crystal  symmetry  system  lab value  theory  average volume per atom [Å^3/atom]
cubic silicon nitride  -  -1.6% (001) biaxial strain  unstrained Si3N4 (P63/m): volume 10.39 Å³/atom (200 K, diffraction)  GFN1-xTB (tight binding)  8.8
BaTi$_3$O$_6$  P4/mmm  -  -  GGA-PBE  12.2
BiPd  P6$_3$/mmc  -  volume 22.04 Å³/atom (diffraction)  GGA-PBE  23.3
wurtzite indium phosphide  -  -  InP (F-43m): volume 25.27 Å³/atom (diffraction)  DFT-LDA  24.8